* Ni₂V₃ (I4/mmm): PET-OMat-S (machine-learned potential) (remark: without LO-TO splitting) highest phonon wavenumber at q = 0 (without LO–TO splitting) 299 cm-1
* Nb₂MgO₆ (C2/m), same cell size and shape as MgV₂O₆: DFT (r2SCAN) (remark: without LO-TO splitting) highest phonon wavenumber at q = 0 (without LO–TO splitting) 949 cm-1 [measured: Nb2MgO6 (Pbcn): highest zone-centre phonon = 906.8 cm⁻¹ (powder, doped, Raman)]
* Ru2PtAl3 (Cmmm): PET-OMAD-S (machine-learned potential) (remark: without LO-TO splitting) highest phonon wavenumber at q = 0 (without LO–TO splitting) 350 cm-1
* MgIrCu₂ (P4/mmm): DFT (r2SCAN) (remark: without LO-TO splitting) highest phonon wavenumber at q = 0 (without LO–TO splitting) 329 cm-1
* CaF2-type FeSi₂: HSEsol (remark: without LO-TO splitting) highest phonon wavenumber at q = 0 (without LO–TO splitting) 335 cm-1
* AlGa₄YN₆ (P3m1): r²SCAN+D3(BJ) (remark: without LO-TO splitting) highest phonon wavenumber at q = 0 (without LO–TO splitting) 789 cm-1
* BeCd2ZnTe4 (R3m), +3% biaxial strain in the (0001) plane, other dimensions held: PET-OMAD-S (machine-learned potential) (remark: without LO-TO splitting) highest phonon wavenumber at q = 0 (without LO–TO splitting) 450 cm-1
* AuLaS₂ (Pmma): N12 (remark: without LO-TO splitting) highest phonon wavenumber at q = 0 (without LO–TO splitting) 342 cm-1
* Sn₂Au₂InPd (R3m): DFT-PBEsol (remark: without LO-TO splitting) highest phonon wavenumber at q = 0 (without LO–TO splitting) 173 cm-1
* SrSnBr6 (Fm-3m): hybrid DFT (HSE06) (remark: without LO-TO splitting) highest phonon wavenumber at q = 0 (without LO–TO splitting) 201 cm-1
* MgBe2P2 (P-3m1), on the lattice of MgBe2As2: DFT-PBEsol (remark: without LO-TO splitting) highest phonon wavenumber at q = 0 (without LO–TO splitting) 477 cm-1
* Lu3TlC (Pm-3m): PET-OMAD-S (machine-learned potential) (remark: without LO-TO splitting) highest phonon wavenumber at q = 0 (without LO–TO splitting) 389 cm-1
* BaRbAs (P6₃/mmc): DFT-PBEsol (remark: without LO-TO splitting) highest phonon wavenumber at q = 0 (without LO–TO splitting) 119 cm-1
* Zn₂Cd₃S₄Te (R3m): PET-MAD-S 1.6 (machine-learned potential) (remark: without LO-TO splitting) highest phonon wavenumber at q = 0 (without LO–TO splitting) 328 cm-1
* MoW₃GeSi₇ (P4mm): DFT-PBEsol (remark: without LO-TO splitting) highest phonon wavenumber at q = 0 (without LO–TO splitting) 442 cm-1
* Te₂Se (R3m), under 1.5 GPa: r²SCAN+D3(BJ) (remark: without LO-TO splitting) highest phonon wavenumber at q = 0 (without LO–TO splitting) 209 cm-1
* AgKF₆ (R3̄m): DFT (r2SCAN) (remark: without LO-TO splitting) highest phonon wavenumber at q = 0 (without LO–TO splitting) 628 cm-1
* IrSrNaH₆ (F4̄3m): DFT (LDA) (remark: without LO-TO splitting) highest phonon wavenumber at q = 0 (without LO–TO splitting) 2058 cm-1
* Zn3PI3 (Pm), -2.4% uniaxial strain along [100]: DFT (r2SCAN) (remark: without LO-TO splitting) highest phonon wavenumber at q = 0 (without LO–TO splitting) 383 cm-1
* MgCdZn3S5 (R3m): hybrid DFT (HSE06) (remark: without LO-TO splitting) highest phonon wavenumber at q = 0 (without LO–TO splitting) 395 cm-1
* ScGe2 (Cmcm), +1.2% uniaxial strain along [001]: DFT-PBEsol (remark: without LO-TO splitting) highest phonon wavenumber at q = 0 (without LO–TO splitting) 275 cm-1
* AlNaS₂ (P4̄m2): DFT-PBEsol (remark: without LO-TO splitting) highest phonon wavenumber at q = 0 (without LO–TO splitting) 485 cm-1
* Na₃TeO₄Cl (P4̄3m): DFT-PBEsol (remark: without LO-TO splitting) highest phonon wavenumber at q = 0 (without LO–TO splitting) 763 cm-1
* ReMoV₂ (F4̄3m): hybrid DFT (HSE06) (remark: without LO-TO splitting) highest phonon wavenumber at q = 0 (without LO–TO splitting) 321 cm-1